Calculated properties

Experimentally, CsLu7Se11 (Cmce) has a = 15.849, b = 13.858, c = 19.509 Å (293 K, diffraction, on the paper's own axes). HSE06 hybrid DFT gives CsLu7Se11 in Cmce a lattice constant a of 16.072 Å, a lattice constant b of 13.952 Å and a lattice constant c of 19.646 Å.
In experiments on KNiF3 (Pm-3m), a = 4.012 Å (cubic perovskite, X-ray diffraction). r2SCAN meta-GGA gives cubic perovskite KNiF3 a lattice constant a of 3.997 Å.
As measured, In4Te3 (Pnnm) has a = 12.749 Å (single crystal, single-crystal X-ray diffraction, on the paper's own axes). vdW-DF3-opt2 gives In4Te3 in Pnnm a lattice constant a of 12.858 Å, a lattice constant b of 15.643 Å and a lattice constant c of 4.495 Å.
When As2 Br3 Cd4 (Pa-3) is measured, a = 12.625 Å (150 K, diffraction). revPBE predicts that As2 Br3 Cd4 in Pa-3 has a lattice constant a of 13.156 Å.
In the lab, Ga2 S4 Sr1 (Fddd) shows a = 12.222, b = 20.501, c = 20.843 Å (orthorhombic layered, single crystal, 293 K, Fddd setting, single-crystal XRD, on the paper's own axes). r2SCANh gives Ga2 S4 Sr1 in Fddd a lattice constant a of 12.237 Å, a lattice constant b of 20.578 Å and a lattice constant c of 21.022 Å.
Experiment gives B4 Tb1 (P4/mbm) a = 7.122, c = 4.032 Å (UB4 type). r2SCAN+D4 gives B4 Tb1 in P4/mbm a lattice constant a of 7.091 Å and a lattice constant c of 4.011 Å.
Measurements on Sn2S3 (Pnma) find a = 8.878, b = 3.751, c = 14.02 Å (diffraction, on the paper's own axes). r2SCAN+rVV10 predicts that ottemannite Sn2S3 in Pnma has a lattice constant a of 8.974 Å, a lattice constant b of 3.758 Å and a lattice constant c of 14.084 Å.
In the lab, Cu2 Rb1 S4 V1 (Ama2) shows a = 7.382, b = 18.187, c = 5.413 Å (293 K, diffraction, on the paper's own axes). HSE06 hybrid DFT predicts that Cu2 Rb1 S4 V1 in Ama2 has a lattice constant a of 7.531 Å, a lattice constant b of 18.595 Å and a lattice constant c of 5.444 Å.
Experimentally, RbH2PO4 (I-42d) has a = 7.622, c = 7.315 Å (tetragonal (paraelectric, phase III), 298 K). PBE0 gives RDP (RbH2PO4) in I-42d a lattice constant a of 7.630 Å and a lattice constant c of 7.327 Å.
Experimentally, HfRh3 (Pm-3m) has a = 3.912 Å (Cu3Au type). BEEF-vdW gives HfRh3 in Pm-3m a lattice constant a of 3.960 Å.
In the lab, Cs3Sb2I9 (P-3m1) shows a = 8.407, c = 10.399 Å (layered polymorph, 300 K, powder XRD). HSE06 hybrid DFT predicts that 2D layered perovskite Cs3Sb2I9 has a lattice constant a of 8.619 Å and a lattice constant c of 10.562 Å.
As measured, Cu2CdGeS4 (Pmn21) has a = 7.692, b = 6.555, c = 6.299 Å (diffraction, on the paper's own axes). OFR2 predicts that wurtzstannite Cu2CdGeS4 has a lattice constant a of 7.657 Å, a lattice constant b of 6.503 Å and a lattice constant c of 6.263 Å.
In experiments on Ni2HfAl (Fm-3m), a = 6.08 Å. r2SCAN+rVV10 gives L21 Ni2HfAl a lattice constant a of 6.025 Å.
revPBE predicts that Cd1 Ge2 Na2 Se6 in Cc (remark: it relaxed far from the starting structure) has a lattice constant a of 8.680 Å, a lattice constant b of 13.369 Å, a lattice constant c of 12.833 Å and a cell angle β of 101.01 degrees.
In experiments on B4 La1 (P4/mbm), a = 7.3, c = 4.17 Å (ThB4 type). optB86b-vdW gives B4 La1 in P4/mbm a lattice constant a of 7.302 Å and a lattice constant c of 4.175 Å.
When PbCO3 (Pnma) is measured, a = 5.182, b = 8.495, c = 6.144 Å (aragonite type, single crystal, 300 K, Pmcn setting, single-crystal XRD, on the paper's own axes). B3LYP gives aragonite-type PbCO3 a lattice constant a of 6.342 Å, a lattice constant b of 5.236 Å and a lattice constant c of 8.576 Å.